{"compound": "Cu2RhF6", "space_group": "R-3", "method": "r2SCAN+D3(BJ)", "volume [Å³/atom]": 13.2}
{"compound": "Sc2In2Al3As7", "space_group": "Cm", "method": "DFT (PBEsol)", "volume [Å³/atom]": 20.1}
{"compound": "C6H8O4", "space_group": "P1", "lab value": "volume 9.21 Å³/atom (293 K, diffraction)", "method": "rVV10", "volume [Å³/atom]": 8.7}
{"compound": "Pd3In7", "space_group": "Im-3m", "system": "+2.4% uniaxial strain along [001]", "method": "DFT (PBEsol)", "volume [Å³/atom]": 21.2}
{"compound": "CdZnSSe", "space_group": "R3m", "method": "hybrid DFT (HSE06)", "volume [Å³/atom]": 24.3}
{"compound": "cesium tetrafluoroaluminate (CsAlF4)", "space_group": "P4/mmm", "lab value": "CsAlF4 (P-62m): volume 16.12 Å³/atom (diffraction)", "method": "DFT-LDA", "volume [Å³/atom]": 14.2}
{"compound": "Sc3Zn4Si4", "space_group": "Immm", "system": "-1.2% uniaxial strain along [010]", "method": "PET-OMAD-S (machine-learned potential)", "volume [Å³/atom]": 15.8}
{"compound": "LaMgGeI", "space_group": "R-3m", "method": "rev-vdW-DF2", "volume [Å³/atom]": 31.3}